When ordered Ga$_{0.375}$Al$_{0.625}$P$_{0.125}$As$_{0.875}$ (No. 6) (on the lattice of In3Al5PAs7) is calculated with PBEsol, the orientationally averaged effective hole mass (harmonic average) is 0.138 m_e and the median of the optical transition energies is 3.798 eV.

We ran PBEsol on AgBa$_2$O$_6$Sb (No. 87) and found that its frequency of the lowest Γ-point optical mode (negative values denote imaginary frequencies) is 95.44 cm-1.

We ran HSE06 on Fe$_4$Pd$_3$Pt (No. 123) and found that its electronic DOS in a window of about ±0.2 eV centered on the Fermi energy is 0.436 states/eV per atom, its spin polarization P close to the Fermi level is -54.05 % and its maximum site-projected spin moment is 3.488 μ_B.

When MnPd$_4$Ti$_3$ (No. 123) (-1.6% biaxial strain in the (001) plane) is calculated with r²SCAN+rVV10, the electronic DOS in a window of about ±0.2 eV centered on the Fermi energy is 0.539 states/eV per atom.

When EuMg$_5$ (No. 216) is calculated with HSE12s, the electronic DOS in a window of about ±0.2 eV centered on the Fermi energy is 0.506 states/eV per atom, the spin polarization P close to the Fermi level is -5.85 %, the maximum site-projected spin moment is 7.081 μ_B and the energy difference ΔE with respect to the P6/mmm phase is 30.82 meV atom⁻¹.

We ran SevenNet-0 (machine-learned potential) on Ba$_2$Lu$_2$Se$_5$ (No. 46) and found that its volume is 33.7 A^3/atom.

When Ag$_2$Br$_6$Mo (No. 148) (+1% uniaxial strain along [11-20]) is calculated with HSEsol, the maximum site-projected spin moment is 1.845 μ_B.

When NiP$_2$W (No. 194) is calculated with r²SCAN, the volume is 13.4 A^3/atom.

We ran r²SCAN on C$_2$Mg$_2$NbZr$_3$ (No. 156) and found that its compression modulus is 100 GPa.

When Mo$_2$NbO$_8$V (No. 10) is calculated with revTPSS, the computed E$_{gap}$ is 0.00 eV.

When Ag$_3$Rh$_2$ (No. 166) (at 4 GPa) is calculated with r²SCAN, the a is 2.771 Å, the unit-cell edge length c is 34.66 Å, the calculated density is 11.44 g/cm^3, the mean nearest-neighbour distance is 2.707 Å and the average of the 12 shortest interatomic distances from the Ag site is 2.822 Å.

We ran vdW-DF on MgNbOsAl (F-43m) and found that its m$_e$* is 0.31 m_e.

When As$_2$LaMgNi$_2$ (No. 164) is calculated with PET-OMat-S (machine-learned potential), the elastic stiffness c44 is 52.80 GPa, the Poisson's ratio from the Hill-averaged bulk and shear moduli is 0.277, the polycrystalline longitudinal elastic wave velocity v$_l$ is 4.996 km/s, the transverse sound velocity v$_t$ of the polycrystalline aggregate is 2.776 km/s and the Debye temperature derived from elastic moduli is 354.9 K.

We ran r²SCAN on Al$_4$Li$_3$Mg (No. 115) (on the lattice of Li3MgIn4) and found that its electronic DOS in a window of about ±0.2 eV centered on the Fermi energy is 0.354 states/eV per atom.

We ran PET-MAD-S 1.6+D3(BJ) (machine-learned potential) on Se$_{10}$Sn$_2$TiZr$_2$ (No. 156) (-1.6% uniaxial strain along [1-100]) and found that its volume is 24.8 A^3/atom.

When K$_2$O$_9$Ti$_4$ (No. 12) (-2.4% uniaxial strain along [010]) is calculated with SevenNet-l3i5 (machine-learned potential), the volume is 13.7 A^3/atom.

When Hf2ZrSe5Te (P3m1) is calculated with rev-vdW-DF2, the formation energy from the elements is -1.26 eV per atom.

When C12H12Cl4AuN2 (P-1) is calculated with r²SCAN+D3(BJ), the longest C–neighbour distance in the first coordination sphere is 1.446 Å.

When F$_6$HgK$_2$ (No. 225) is calculated with r²SCAN, the calculated density is 4.528 g/cm^3, the mean nearest-neighbour distance is 2.278 Å, the a is 8.321 Å and the average of the 12 shortest interatomic distances from the K site is 2.942 Å.

We ran PBEsol on BaFGaGe (No. 129) and found that its computed E$_{gap}$ is 0.00 eV.

We ran r²SCAN on Fe$_2$Ni$_3$PtV$_2$ (No. 107) and found that its computed E$_{gap}$ is 0.00 eV.

We ran SOGGA on IrMoNi (No. 11) and found that its electronic DOS in a window of about ±0.2 eV centered on the Fermi energy is 0.768 states/eV per atom.

When N$_3$PZn$_2$ (No. 36) (+2% biaxial strain in the (001) plane) is calculated with HSE06, the a is 9.548 Å, the lattice parameter b is 5.573 Å, the unit-cell edge length c is 4.862 Å, the calculated density is 5.231 g/cm^3, the mean nearest-neighbour distance is 1.769 Å and the minimum distance from N to its nearest neighbors is 1.619 Å. Experimentally, N3PZn2 (Cmc21) has a = 9.418, b = 5.44, c = 4.948 Å (powder X-ray diffraction, on the paper's own axes).

When Cs8SeSTe2 (P2/m) (on the lattice of Rb8SeSTe2) is calculated with r²SCAN50, the computed min. direct gap is 4.868 eV.

We ran LDA on Hf$_5$Mg (No. 189) and found that its electronic DOS in a window of about ±0.2 eV centered on the Fermi energy is 0.922 states/eV per atom.

When β-AgAlO$_2$ (+0.5% biaxial strain in the (001) plane) is calculated with r²SCAN, the computed min. direct gap is 1.458 eV.

When GdKTe$_2$ (No. 166) is calculated with PBEsol+U+SOC, the net magnetic moment μ is 1.74 μB/atom.

When FeLiSe$_2$ (No. 186) is calculated with PBEsol, the net magnetic moment μ is 0.25 μB/atom.

When CuAu5In2 (Pmm2) (+2% biaxial strain in the (010) plane) is calculated with MACE-MPA-0 (machine-learned potential), the strain energy E$_s$ is 2.875 meV atom⁻¹ and the direction-averaged in-plane stress σ$_{ip}$ (positive for tension) is 1.240 GPa.

When Ag$_2$CuSn$_2$ (No. 12) is calculated with AM05, the electronic DOS in a window of about ±0.2 eV centered on the Fermi energy is 0.331 states/eV per atom.

We ran r²SCAN on ZrW2HfC4 (C2/m) (on the lattice of ZrW2TaC4) and found that its mean nearest-neighbour distance is 2.204 Å and its average of the 6 shortest interatomic distances from the Hf site is 2.266 Å.

We ran SCAN on H$_4$NiRb$_2$ (No. 139) (remark: doubtful: it includes the strain energy of another functional's geometry) and found that its formation energy from the elements is -0.25 eV per atom.